Calculated properties

With HSE06@PBE, we obtain for SnSi2C3 (P3m1) a theoretical minimum direct band gap of 2.536 eV.
Calculations on Ca3GeO (Pm-3m) (in the Ca3PbO lattice) with revPBE+D3(BJ) (remark: doubtful: the gap is so narrow that the bands may be crossed or inverted) yield a theoretical minimum direct band gap of 0.069 eV. Measurements on unstrained Ca3GeO (Imma) find a band gap of 0.8 eV (powder, diffuse reflectance).
With PBE+D3, we obtain for beta-GaS a theoretical minimum direct band gap of 1.511 eV. When GaS (P63/mmc) is measured, the smallest direct gap is 2.8 eV (298 K, approximate one-photon absorption edge).
With mBJ, we obtain for ZrNiO3 (R3c) a theoretical minimum direct band gap of 4.308 eV.
With PBE, we obtain for alpha-Ga2O3 (R-3c) a theoretical minimum direct band gap of 3.039 eV. Experiment gives it a smallest direct gap of 5.3 eV (α (corundum)).
With HSE06@PBE, we obtain for ordered ZnS0.5Se0.5 (P3m1) (under uniaxial strain of +1% in the [11-20] direction) a theoretical minimum direct band gap of 2.353 eV.
With PBE, we obtain for W2MoO9 (Cmmm) (-1% uniaxial strain along [010]) a theoretical minimum direct band gap of 0.906 eV.
Calculations on ordered AlSb0.5As0.5 (P-4m2) (in the Ga2SbAs lattice) with PBEsol yield a theoretical minimum direct band gap of 0.623 eV.
With PBEsol, we obtain for Al2O3 (R-3) (+2% axial strain along [0001] at fixed cross-section) a theoretical minimum direct band gap of 5.639 eV. Experimentally, unstrained Al2O3 (α, R-3c) has a band gap of 8.8 eV (300 K).
Calculations on ordered Sc0.5Al0.5N (P3m1) (under uniaxial strain of +2.4% in the [11-20] direction) with vdW-DF2 yield a theoretical minimum direct band gap of 3.155 eV.
Calculations on Zn2Cd2S3Te (P3m1) with HSE06 yield a theoretical minimum direct band gap of 0.362 eV.
With HSE06, we obtain for moschelite (HgI) a theoretical minimum direct band gap of 2.624 eV.
Calculations on HgPbS2 (P3m1) with HSE06@PBE yield a theoretical minimum direct band gap of 1.614 eV.
With HSE06, we obtain for Zn3Hg3S5Se (P3m1) a theoretical minimum direct band gap of 0.603 eV.
Calculations on ordered Hf0.25Zr0.75O2 (P-4m2) (under uniaxial strain of -3% in the [110] direction) with PBEsol yield a theoretical minimum direct band gap of 4.069 eV.
With HSE06@PBE, we obtain for Cs2Te3 (Cmc21) ([100]–[010] shear strain: +1.5%) a theoretical minimum direct band gap of 1.158 eV.
With HSE06, we obtain for ordered Sn0.5Ge0.5O2 (P-3m1) a theoretical minimum direct band gap of 3.056 eV.
With HSEsol, we obtain for Ga2AlN3 (P63mc) a theoretical minimum direct band gap of 3.812 eV. Experimentally, Ga2AlN3 (alloy, P63mc) has a band gap of 4.09 eV (film, photoluminescence peak).
With PBEsol, we obtain for Pb2MgS2Se (Imm2) (+0.5% (100) biaxial strain) a theoretical minimum direct band gap of 1.046 eV.
Calculations on Mg2SnGeO6 (R3) with PBE yield a theoretical minimum direct band gap of 3.132 eV.
Calculations on WS2 (P63/mmc) (-0.8% (0001) biaxial strain) with GFN1-xTB (tight binding) yield a theoretical minimum direct band gap of 2.292 eV. Measurements on unstrained WS2 (P63/mmc) find a smallest direct gap of 1.98 eV (300 K, A exciton transition energy, exciton binding not added).
With PBE, we obtain for ordered Sn0.2Si0.8C (R3m) a theoretical minimum direct band gap of 2.487 eV.
With LAK, we obtain for norsethite MgBaC2O6 (R-3m) a theoretical minimum direct band gap of 4.771 eV.
Calculations on PbMgSe2 (P3m1) with PBE yield a theoretical minimum direct band gap of 1.489 eV.
Calculations on HfMgO3 (R32) with PBE0@PBE yield a theoretical minimum direct band gap of 7.340 eV.
Calculations on MoWS2Se2 (P-6m2) ((0001) biaxial strain, ε_∥ = +3%, ε_⊥ = 0) with GFN1-xTB (tight binding) (remark: doubtful: it relaxed to a cell whose proportions differ from the given one's by over 8%) yield a theoretical minimum direct band gap of 0.264 eV. As measured, MoWS2Se2 (alloy, P63/mmc) has an optical gap of 1.74 eV (nanostructure, UV-Vis absorbance).
With GW (G0W0 from PBEsol), we obtain for PbCl2 (Fm-3m) (-1.5% uniaxial strain along [110]) a theoretical minimum direct band gap of 5.041 eV. Measurements on PbCl2 (Pnma) find a band gap of 4.86 eV (probably a direct gap, at an unstated temperature, from optical spectra, on microcrystals embedded in NaCl).
With HSE06@PBE, we obtain for AlY2InN4 (P3m1) ((0001) biaxial strain, ε_∥ = +1%, ε_⊥ = 0) a theoretical minimum direct band gap of 1.992 eV.
Calculations on pyrite-type GeO2 with LDA yield a theoretical minimum direct band gap of 1.338 eV. In the lab, GeO2 (rutile, P42/mnm) shows a band gap of 4.68 eV (10 K, optical absorption).
With PBEsol, we obtain for GaAlN2 (P3m1) (+2% uniaxial strain along [11-20], other dimensions held) a theoretical minimum direct band gap of 2.662 eV.
Calculations on ordered Sn0.25Ge0.75S (Cm) with GW (G0W0 from PBE) (remark: doubtful: the gap is so narrow that the bands may be crossed or inverted) yield a theoretical minimum direct band gap of 0.131 eV. As measured, Sn0.25Ge0.75S (Pnma) has a smallest direct gap of 1.43 eV (nanostructure, diffuse reflectance).
With HSE06, we obtain for α-BeI2 (Ibam) (under uniaxial strain of +1.6% in the [001] direction) a theoretical minimum direct band gap of 4.940 eV.